Computed values

Ta7Mo (Cmmm), -2.4% biaxial strain in the (010) plane by r2SCAN meta-GGA (remark: without LO-TO splitting) → top optical phonon 212 cm-1
Ba2PdGe (Amm2) by r2SCAN meta-GGA → lattice constant a 4.689 Å, lattice constant b 5.050 Å, lattice constant c 10.97 Å, density 5.801 g/cm³, mean distance to the nearest neighbour 2.909 Å
MgCdPt2In2 (P-4m2), -1% biaxial strain in the (001) plane by r2SCAN meta-GGA → strain normal to the (001) plane 1.252 %
MgHg3Te4 (P-43m) by SCAN+rVV10 → volume 34 Å³/atom
RbCN (Pmmn) by DFT (PBEsol) → lowest optical phonon at the zone centre (negative if imaginary) 38.24 cm⁻¹, mean electronic relative permittivity 2.116, long-wavelength refractive index (mean over directions) 1.455
MoSSe (P21/m) by rVV10 (remark: without LO-TO splitting) → top optical phonon 425 cm-1; vs measured: MoSSe (Janus 2H-type monolayer, P3m1): highest zone-centre phonon = 441 cm⁻¹ (monolayer, 298 K, Raman)
YAl2GaN4 (Pm) by DFT (PBEsol) → transverse speed of sound in a polycrystal 3.770 km/s, elastic Debye temperature 543.8 K
Mn8B3C (P422) by DFT (PBEsol) → density of states within about 0.4 eV of the Fermi level 1.037 states/eV per atom, shear modulus (Hill average) 169.8 GPa, Young's modulus (Hill average) 439.3 GPa, elastic constant C11 576.4 GPa, elastic constant C12 249.9 GPa, elastic constant C13 262.7 GPa